How well do first-principles methods describe ThTi2O6 (C2/c)?

Volume: measured: 12.07 Å³/atom (diffraction); 12.11 Å³/atom (diffraction) | calculated: DFT-r2SCAN 12.17 Å³/atom; DFT-HSE06 12.07 Å³/atom; PET-MAD-S 1.6 (machine-learned potential) 12.13 Å³/atom; SevenNet-0 (machine-learned potential) 12.41 Å³/atom; DFT-PBE 12.38 Å³/atom; DFT-PBEsol 11.96 Å³/atom
Density: measured: 6.462 g/cm³ (α, single crystal, from lattice constants, X-ray) | calculated: DFT-r2SCAN 6.43 g/cm³; DFT-HSE06 6.48 g/cm³; DFT-PBE 6.32 g/cm³